Computed values

At the r²SCANh level, B2 YAu (Pm-3m) shows a volume of 23.0 Å³/atom. When it is measured, the volume is 22.54 Å³/atom (diffraction).
According to RPBE, B2 ScAg (Pm-3m) has a volume of 21.1 Å³/atom. Experimentally, ScAg (Pm-3m) has a volume of 19.86 Å³/atom (diffraction).
At the r²SCAN+rVV10 level, TiCoSn (F-43m) shows a volume of 17.2 Å³/atom. In the lab, TiCoSn (F-43m) shows a volume of 17.97 Å³/atom (diffraction).
According to optB88-vdW, Pd2HfGa (Fm-3m) has a volume of 16.5 Å³/atom.
According to LAK, gillespite (BaFeSi4O10) has a volume of 14.5 Å³/atom. In experiments on it, the volume is 14.19 Å³/atom (diffraction).
According to PET-OMat (a learned potential that was trained on PBE), at its own relaxed structure and not DFT's, cubic Rb2S has a volume of 40.1 Å³/atom. As measured, it has a volume of 37.31 Å³/atom (diffraction).
At the revPBE+D3 level, TmPt3 (Pm-3m) shows a volume of 16.2 Å³/atom. In the lab, it shows a volume of 16.48 Å³/atom (diffraction).
According to vdW-DF2, tetragonal SrMoO4 has a volume of 15.7 Å³/atom. In the lab, it shows a volume of 14.55 Å³/atom (diffraction).
At the PBE0 level, spinel FeV2O4 shows a volume of 10.8 Å³/atom. In the lab, FeV2O4 (Fd-3m) shows a volume of 10.79 Å³/atom (diffraction).
At the MACE-MPA-0 (a learned potential that was trained on PBE), at its own relaxed structure and not DFT's level, AlSb (F-43m) shows a volume of 29.9 Å³/atom. Measurements on it find a volume of 28.86 Å³/atom (diffraction).
According to LDA, Li2Pt3B (P4_332) has a volume of 12.5 Å³/atom. When it is measured, the volume is 12.84 Å³/atom (diffraction).
According to B3LYP, Y3Fe5O12 (Ia-3d) has a volume of 12.1 Å³/atom. Measurements on it find a volume of 11.84 Å³/atom (diffraction).
According to optB88-vdW, TiAl3-type VPt3 has a volume of 15.0 Å³/atom. In the lab, it shows a volume of 14.58 Å³/atom (diffraction).
At the optB88-vdW level, hcp Hf shows a volume of 22.1 Å³/atom. Measurements on Hf (P63/mmc) find a volume of 22.35 Å³/atom (diffraction).
According to PBE+D3, RuIn3 (P42/mnm) has a volume of 22.4 Å³/atom.
At the BLYP level, ScAu2 (I4/mmm) shows a volume of 19.8 Å³/atom.
At the PBEsol level, gamma-Ge3N4 shows a volume of 10.0 Å³/atom.
At the revTPSS level, rock-salt CaO (Fm-3m) shows a volume of 13.9 Å³/atom. Measurements on it find a volume of 13.92 Å³/atom (298 K, diffraction).
At the HSE06 level, NaSb (P2_1/c) shows a volume of 29.9 Å³/atom. Measurements on it find a volume of 29.80 Å³/atom (diffraction).
According to vdW-DF2, chalcopyrite AgAlS2 (I-42d) has a volume of 23.2 Å³/atom. When it is measured, the volume is 20.80 Å³/atom (diffraction).
At the vdW-DF2 level, LiSrAl3N4 (P-1) shows a volume of 12.1 Å³/atom.
According to r²SCAN+D3, Li2In2SiSe6 (Cc) has a volume of 25.1 Å³/atom. Experimentally, it has a volume of 25.07 Å³/atom (296 K, diffraction).
At the BEEF-vdW level, Cr2GaC (P63/mmc) shows a volume of 11.4 Å³/atom.
According to revTPSS, cubic ZrW2O8 (P2_13) has a volume of 18.1 Å³/atom. In experiments on ZrW2O8 (P213), the volume is 17.44 Å³/atom (diffraction).